Computed values

A Va$_\text{Al}$ (q = 0) center (next to 8 Al, 1 Nb and 3 Ti) in Al$_6$NbTi in C2/m, monoclinic (supercell size: 24 atoms, reference: pure elements) was studied in r2SCAN, where its formation energy equals 2.91 eV. Within r2SCAN+rVV10, a Va$_\text{Se}$ (q = 0) center in MoSSe in P$\bar{6}$m2, hexagonal (supercell size: 24 atoms) is found to have an average outward movement of the atoms coordinating the defect site of -0.050 Å and a maximum change in position of a host atom of 0.061 Å. Within r2SCAN+D3(BJ), In3GaAlSb5 in Pm (remark: doubtful: it includes the strain energy of another functional's geometry) is found to have an alloy formation enthalpy from the Cm parent compounds Ga$_4$AlSb$_5$ and In$_4$AlSb$_5$ of 7.707 meV per atom. A two-dimensional crystal of tetradymite-type Bi$_2$Se$_2$Te (layer number N = 1) was studied in HSE06@PBE, where its computed bandgap equals 1.67 eV. Measurements on bulk Bi2Se2Te (alloy, R-3m) find a band gap of 0.25 eV (ARPES at 10-80 K). A two-dimensional crystal of GaInSe$_2$ in P3m1, trigonal (layer number N = 1) was studied in PBE0@PBE (remark: doubtful), where its ionization energy equals 6.83 eV. SnSi$_2$O$_6$ in C2, monoclinic was studied in PBE, where its mean nearest-neighbour (NN) distance of silicon for a coordination number of 4 equals 1.636 Å and its mean nearest-neighbour (NN) distance of tin for a coordination number of 4 equals 1.952 Å. Within r2SCAN, the NiPtSi$_2$(010) surface in Pmn2$_1$, orthorhombic (16.2 Å thin film) is found to have a computed bandgap of 0.00 eV. Within revPBE+D3(BJ), a Hg$_\text{B}$ center in GaB$_2$Al$_3$N$_6$ in P31m, trigonal (25% Hg doping) is found to have a computed largest eigenvalue gap in the neighborhood of the Fermi level of 2.184 eV and a computed occupied-unoccupied gap of 0.000 eV. the γ-yttrium pyrosilicate(010) surface (16.2 Å thin film) was studied in rev-vdW-DF2 (remark: doubtful: it includes the strain energy of another functional's geometry), where its surface energy σ equals 1.24 J m⁻². the zincblende magnesium selenide(110) surface (8.4 Å thin film) was studied in PBE, where its ionization energy equals 6.25 eV. Within r2SCAN+rVV10, a two-dimensional crystal of ScSbSeTe$_2$ is found to have an electron affinity of 4.67 eV. Hf3N4 in I-43d was studied in PBEsol, where its cell parameter a equals 7.519 Å, its ρ$_{calc}$ equals 9.241 g cm⁻³, its average nearest-neighbor distance equals 2.044 Å and its mean nearest-neighbour (NN) distance of hafnium for a coordination number of 4 equals 2.044 Å. Experimentally, Hf3N4 (cubic (c-Hf3N4), I-43d) has a density of 13.06 g/cm³.